Formula  Symmetry  Case  Functional  Result  experiment
Cs2AuI  Fm-3m  start: r²SCAN  GW (G0W0@r²SCAN)  theoretical bandgap energy 4.9 eV  -
trigonal Fe4As2O9  P321  -  r²SCAN+U+rVV10  incompressibility 58 GPa  -
orthorhombic Sr2GaSnN3 (strontium gallium tin nitride)  Pnma  -  r2SCAN  crystallographic density D_x 5.81 g/cm^3; E_coh per atom 4.06 eV/atom  -
orthorhombic intermetallic Fe2Be  Cmcm  -  PBEsol  magnetic moment 1.3 μB/atom  -
CaPt5In2  I4/mmm  -  r2SCAN  mean atomic volume 17 A^3/atom  -
monoclinic La6Cr6O17 (lanthanum chromium oxide)  C2  -  r²SCAN+U  incompressibility 168 GPa  -
CaBi  P63/mmc  no spin  r2SCAN  crystallographic density D_x 6.03 g/cm^3; E_coh per atom 3.12 eV/atom; total density of states (TDOS) at E_F 0.042 per eV per atom  -
CuSn2As2  R-3m  -  rev-vdW-DF2  magnetic moment 0.0 μB/atom  -
monoclinic BiP2O6F  P21/c  -  r²SCAN+rVV10  mean atomic volume 13 A^3/atom  -
trigonal FeTi3S6 (iron titanium sulfide)  P-31c  -  r2SCAN  theoretical bandgap energy 0.0 eV  -
orthorhombic MnAuSi2 (manganese gold silicide)  Pmmn  -  r2SCAN  formation energy per atom -0.1 eV/atom  -
monoclinic Sr2MgO6S  P21  -  r2SCAN  formation energy per atom -2.5 eV/atom  -
monoclinic NbO2 (niobium oxide)  P21/c  -  r²SCAN+rVV10  magnetic moment 0.0 μB/atom  -
orthorhombic YRhZnSi (yttrium rhodium zinc silicide)  Pmmm  -  r2SCAN  crystallographic density D_x 6.64 g/cm^3; E_compound − E_competing phases 18 meV/atom; E_coh per atom 4.82 eV/atom; total density of states (TDOS) at E_F 0.50 per eV per atom  -
triclinic Mo2Te3 (molybdenum telluride)  P-1  -  r²SCAN+rVV10  mean atomic volume 26 A^3/atom  -
rhombohedral ZnWN2 (zinc tungsten nitride)  R3m  -  HSE06  theoretical bandgap energy 1.1 eV  -
rhombohedral intermetallic ScTiMn4  R3m  double counting: fixed, bands: pbesol, kelvin: 600  PBEsol+DMFT at 600 K with a fixed double counting  minimum of the magnetic-ion character at the VBM and at the CBM (DMFT, 0 if gapless or if the gap is set by a wide band) 0.00 %  -
tetragonal K2Cu4Co2S5 (potassium copper cobalt sulfide)  I4/mmm  double counting: fixed, bands: r2scan, kelvin: 600  r²SCAN+DMFT at 600 K with a fixed double counting, paramagnetic  energy gap from paramagnetic DMFT 0.0 eV; mass enhancement m*/m from DFT+DMFT 1.30; DMFT Sommerfeld coefficient C_el/T per formula unit 20.4 mJ/(mol K²); max. long-lived local moment m_z (DMFT, PM phase) 0.31 Bohr magnetons; largest instantaneous local magnetic moment along one axis from DMFT 1.45 Bohr magnetons  -
monoclinic AgTaS3 (silver tantalum sulfide)  Cc  -  r2SCAN  mean atomic volume 22 A^3/atom  AgTaS3 (Cmc21): volume = 18.39 Å³/atom (diffraction)
rhombohedral VCr4CuOS7(10-14) surface  R3m  -  r2SCAN  E_surf 1.1 J/m^2  -
trigonal AgHfVO5 (silver hafnium vanadium oxide)  P-3  without spin polarization  r²SCAN+U  theoretical min. direct gap 0.84 eV  -
hexagonal TiCrGe (titanium chromium germanide)  P-62m  (0001) surface plane  r2SCAN  E_surf 2.0 J/m^2  -
rhombohedral ScGa4N5 (scandium gallium nitride)  R3m  -  r2SCAN  crystallographic density D_x 5.79 g/cm^3; E_compound − E_competing phases 222 meV/atom; E_coh per atom 4.67 eV/atom  -
trigonal CoMo4S8 (cobalt molybdenum sulfide)  P3m1  -  PBEsol  theoretical bandgap energy 0.0 eV  -
orthorhombic intermetallic NaTlIn4  Immm  -  the RPA on formation and cohesion (on r²SCAN's orbitals)  RPA cohesive energy 2.25 eV/atom  -
rhombohedral CaMgTe2 (calcium magnesium telluride)  R-3m  -  r²SCANh  theoretical bandgap energy 2.7 eV  -
spinel Co3Se4  Fd-3m  -  r2SCAN  shear modulus 50 GPa; E 125 GPa  -
orthorhombic PbSi6 (lead silicide)  Cmmm  -  r2SCAN  crystallographic density D_x 4.07 g/cm^3; E_compound − E_competing phases 25 meV/atom; E_coh per atom 4.38 eV/atom; total density of states (TDOS) at E_F 0.09 per eV per atom  -
MoN4  P312  -  r2SCAN  mean atomic volume 14 A^3/atom  -
cubic InSi (indium silicide)  P-43n  -  r2SCAN  formation energy per atom 0.4 eV/atom  -
monoclinic Mn2Li6ON2S  Pc  -  r2SCAN  maximum atomic magnetic moment μ_max 3.50 Bohr magnetons; magnetic polarization J 0.00 T; lowest energy among non-FM spin configurations, referenced to FM -776 meV per magnetic atom  -
monoclinic AgRuCoScSr  Pm  -  r2SCAN  crystallographic density D_x 6.22 g/cm^3; E_compound − E_competing phases 58 meV/atom; E_coh per atom 4.22 eV/atom; total density of states (TDOS) at E_F 0.70 per eV per atom  -